Calculated properties

Ba3 C2 N6 in C2/m by r²SCANh -> net moment 0.00 μB/atom
Cl31 Cs7 Th6 in R-3 by r²SCAN+rVV10 -> energy of formation -2.54 eV/atom
LuOsGe in P-62m by r²SCAN -> density 14.05 g/cm³, energy above competing phases -9 meV/atom, cohesive energy 6.07 eV/atom, states at Fermi level 0.25 per eV per atom
Ge1 Hf1 S3 in Pnma by HSE06 -> computed band gap 1.69 eV
Cl9 Rb3 Th2 in R-3c by r²SCAN+rVV10 -> density 4.06 g/cm³, energy above competing phases 109 meV/atom, cohesive energy 4.26 eV/atom
K2 Na1 Sb1 in P63/mmc by HSE06 -> computed least direct gap 0.95 eV
Ba3 Nb2 O9 Ra1 in P321 by r²SCAN -> density 6.27 g/cm³, cohesive energy 6.16 eV/atom
Ga1 Ni1 Ti1 in P-62m by r²SCAN -> energy of formation -0.58 eV/atom
Br1 S1 Sc1 in Pmmn by PBE -> computed least direct gap 2.15 eV
Sillén X1 phase BaBiO2Br by r²SCAN+rVV10 -> bulk modulus 43 GPa
Cd2 Eu1 Rh2 in I4/mmm by r²SCAN -> energy of formation -0.26 eV/atom
Sr2Sn(OH)8 in P21/c by an optimally tuned hybrid (PBE-based, with a spin-orbit correction) -> computed excess of the least direct gap over the band gap, by the optimally tuned hybrid 0.00 eV
Br1 H5 O2 in Pm by optB86b-vdW -> density 2.07 g/cm³, energy above competing phases 13 meV/atom; vs experiment: Br1 H5 O2 (solid, P21/c): density = 2.11 g/cm³ (258 K)
V6ReGe in Pm-3 by r²SCAN -> net moment 0.00 μB/atom
Cl8 Re1 Tc1 in Pc by r²SCAN+rVV10 -> density 3.99 g/cm³, cohesive energy 3.45 eV/atom
Cl8 Cu2 K5 in Immm by r²SCAN+rVV10 (remark: the magnetic order is undecided) -> net moment 0.07 μB/atom
Ba1 C1 O3 in P63/m by r²SCAN+rVV10 -> density 4.11 g/cm³, energy above competing phases 175 meV/atom, cohesive energy 6.02 eV/atom; vs experiment: Ba1 C1 O3 (γ (orthorhombic), Pnma): density = 4.28 g/cm³
D022 VNi3 by PBEsol+DMFT at 600 K with a fixed double counting, paramagnetic -> paramagnet's gap by DMFT 0.0 eV, mass enhancement by DMFT 1.4, electronic heat capacity coefficient γ by DMFT, per formula unit 7.3 mJ/(mol K²), largest instantaneous local moment along one axis by DMFT 1.89 μB, paramagnet's largest lasting local moment along one axis by DMFT 0.2 μB
cubic CsSnCl3 in Pm-3m by HSEsol -> net moment 0.00 μB/atom
Cd1 Cl6 Pt1 in R3 by r²SCAN+rVV10 -> computed band gap 2.29 eV
Au1 La4 Li1 O8 in Cmmm by r²SCAN -> volume 14.8 Å³/atom; vs experiment: volume = 14.80 Å³/atom (diffraction)
Fe2Ir2H in I4/mmm by r²SCAN -> largest atomic moment 3.04 μB, magnetisation 0.00 T, size of the spin polarisation at Fermi level 0.0 %, lead of parallel spins over the best other order -206 meV per magnetic atom
spinel MgMn2O4 in I41/amd by r²SCAN -> density 4.33 g/cm³, energy above competing phases -7 meV/atom, cohesive energy 5.15 eV/atom
Re2 Si2 Th1 in I4/mmm by r²SCAN -> net moment 0.00 μB/atom
F4 Li1 Lu1 in P4/nbm by r²SCAN -> density 6.33 g/cm³, energy above competing phases 20 meV/atom, cohesive energy 5.56 eV/atom; vs experiment: F4 Li1 Lu1 (scheelite, I41/a): density = 6.186 g/cm³ (300 K)
In1 Pb1 Zr6 in Fm-3m by r²SCAN -> volume 22.5 Å³/atom
4H-BaRhO3 in P63/mmc by PBE -> cohesive energy 5.01 eV/atom
SrO in P63/mmc by r²SCAN -> net moment 0.00 μB/atom
Ca3 Co5 O10 in P1 by r²SCAN+U (remark: the magnetic order is undecided) -> largest atomic moment 0.88 μB, magnetisation 0.06 T, lead of parallel spins over the best other order 0.0 meV per magnetic atom
P1 Rh1 Y1 in P-62m by r²SCAN -> computed band gap 0.00 eV
Rb2LaNb2O7Cl in P4/mmm by r²SCAN+rVV10 -> density 4.77 g/cm³, energy above competing phases 12 meV/atom, cohesive energy 6.13 eV/atom
Au3 K1 Zn2 in P6/mmm by r²SCAN -> density 10.22 g/cm³, cohesive energy 2.63 eV/atom, states at Fermi level 0.33 per eV per atom